We ran PBE0@PBE on Cd4TeS3 (P-43m, No. 215) and found that its computed E_gap is 2.20 eV.
We ran DFT (PBEsol) on Zn substituting for Ga (ZnGa) (site 1 of 2) in GaAlAs2 (C2, No. 5) (16.7% Zn-doped) and found that its computed largest spacing between adjacent energy levels near the Fermi level is 0.824 eV and its computed energy gap between occupied and unoccupied states is 0.000 eV.
We ran HSE06@PBE on Ge6STe5 (P1, No. 1) and found that its computed largest spacing between adjacent energy levels near the Fermi level is 0.816 eV and its computed energy gap between occupied and unoccupied states is 0.816 eV.
When PdNiGeSi (Pmn21, No. 31) is calculated with DFT (r2SCAN), the cell volume per atom is 14.1 Å³ per atom.
We ran SCAN on Ti4AlSi4Ge3 (C2) and found that its density of states within about 0.4 eV of the Fermi energy is 0.419 states/eV per atom.
We ran DFT (PBEsol) on W2Mo5(100) (C2/m, No. 12) (d_slab = 9.4 Å) and found that its E_surf is 3.69 J/m^2.
When Ge4Te3Se (R3m, No. 160) is calculated with DFT (PBEsol), the cell volume per atom is 26.4 Å³ per atom.
When cristobalite SiO2(001) (P41212, No. 92) (d_slab = 8.8 Å) is calculated with hybrid DFT (HSE06), the computed min. direct gap is 5.340 eV. In experiments on bulk SiO2 (P42/mnm), the optical gap is 8.75 eV (single crystal, 290 K, optical absorption threshold).
When TaPO5 (C2/m) is calculated with PET-OMat-S (machine-learned potential), the cell volume per atom is 13.4 Å³ per atom. In the lab, TaPO5 (P21/c) shows a volume of 14.08 Å³/atom (diffraction).
When a neutral Mo vacancy defect (VMo) in WMoN2 (P3m1, No. 156) (biaxial ε∥ = +1% on (0001), 36 atoms/cell) is calculated with DFT (PBE), the density of states within about 0.4 eV of the Fermi energy is 0.468 states/eV per atom.
When a neutral Bi vacancy defect (VBi) in GeBiTe2 (R-3m, No. 166) (28 atoms per supercell, pure elements as reference) is calculated with DFT (LDA) (remark: doubtful: it includes the strain energy of another functional's geometry), the energy of formation is -0.52 eV.
When Mg3CdO4 (P-43m, No. 215) is calculated with PW91 (remark: doubtful: it includes the strain energy of another functional's geometry), the ΔE_mix vs. F-43m CdO and F-43m MgO is 4.705 meV atom⁻¹.
We ran DFT (r2SCAN) on Li2VO2F (C2/m, No. 12) and found that its cell volume per atom is 8.3 Å³ per atom.
We ran DFT (r2SCAN) on a 2D sheet of Ge4SSe2Te and found that its ionisation energy is 4.58 eV.
When the (001) surface of rock-salt RbCl (Fm-3m) (16.3 Å film) is calculated with DFT (PBEsol), the E_surf is 0.12 J/m^2.
When CuCrS2(11-20) (R3m, No. 160) (d_slab = 5.3 Å) is calculated with DFT (PBE), the nearest-neighbor distance averaged over all atoms is 2.263 Å, the slab thickness between the outermost nuclei is 3.726 Å and the minimum nearest-neighbour distance is 2.204 Å.